According to r2SCAN, Ba₄AgAuO₆ (space group No. 63) (under 5 GPa) has a longest O–X distance (X = first-shell neighbor) of 2.108 angstrom and a ΔV/V of -5.606 %.

At the r2SCAN+D3(BJ) level, SO3 (space group P21/c) (+4.5% shear strain between [001] and [010]) shows a calculated smallest direct gap of 6.227 eV.

At the r2SCAN level, Rb₂CuTlF₆ (space group No. 225) shows a DOS near EF (about ±0.2 eV) of 0.341 states/eV per atom, a DOS spin polarization near EF of -63.98 % and a largest local spin magnetic moment μ_spin of 0.547 μB.

According to r2SCAN+rVV10, PbSnO₃ (lead metastannate) (space group No. 12) (biaxially strained by +0.75% in the (001) plane) has a volume of 15.4 Å^3/atom. Experimentally, unstrained PbSnO3 (Fd-3m) has a volume of 15.39 Å³/atom (diffraction).

At the PET-OMAD-S (machine-learned potential) level, In₄SiS₃ (space group No. 47) shows a volume of 21.4 Å^3/atom.

According to LDA, Y2Pt4PbGa (space group P-3m1) (remark: doubtful: it includes the strain energy of another functional's geometry) has an enthalpy of formation of -0.89 eV/atom.

At the mBEEF level, CuSbTe2 (space group Amm2) shows a calculated energy band gap of 0.00 eV.

According to r2SCAN, KZnP (space group P-6m2) has an enthalpy of formation of -0.58 eV/atom.

According to r2SCAN, Sr₂Ta₂O₇ (strontium pyrotantalate) (space group No. 36) has a volume of 14.1 Å^3/atom. In experiments on it, the volume is 13.84 Å³/atom (diffraction).

At the PBEsol+DMFT level, Fe₃Pt₂Co₅ (space group No. 123) shows a largest long-lived d-shell local moment in the paramagnetic state of 2.358 μB and a maximum equal-time d-shell moment of 2.643 μB.

At the r2SCAN level, CoAg7 (space group Fm-3m) (remark: not the ground state) shows a DOS near EF (about ±0.2 eV) of 0.286 states/eV per atom, a DOS spin polarization near EF of -6.53 %, a VRH shear modulus G of 36.93 GPa, an isotropic Young's modulus in the Voigt–Reuss–Hill (VRH) scheme of 99.42 GPa, a second-order elastic constant C11 of 135.1 GPa and a second-order elastic constant C12 of 93.75 GPa.

According to PBEsol, Ba₆Ni₅O₁₅ (space group No. 155) (biaxially strained by +1% in the (101̄0) plane) has a largest local spin magnetic moment μ_spin of 1.479 μB, an energy relative to the unstrained structure of 1.581 meV atom⁻¹ and a ⟨σ∥⟩ (tension positive) of 2.067 GPa.

At the r2SCAN level, Ba₂DyBiO₆ (space group No. 225) (remark: doubtful: the average over energy may be far from the value at the Fermi level itself, and can even change the other way) shows a DOS near EF (about ±0.2 eV) of 0.298 states/eV per atom.

At the r2SCAN level, Ba₃Ag₃AuIn₂ (space group No. 8) shows a volume of 30.3 Å^3/atom.

At the r2SCAN level, In₂Ga₂AsSb₃ (space group No. 156) shows a unit-cell edge length a of 4.399 angstrom, a lattice constant c of 14.56 angstrom, a D_calc of 5.505 g/cm³ and a mean nearest-neighbour (NN) spacing of 2.682 angstrom.

At the MACE-MPA-0 (machine-learned potential) level, Mg₂SeTe (space group No. 8) (Cm atomic arrangement) shows a volume of 30.6 Å^3/atom.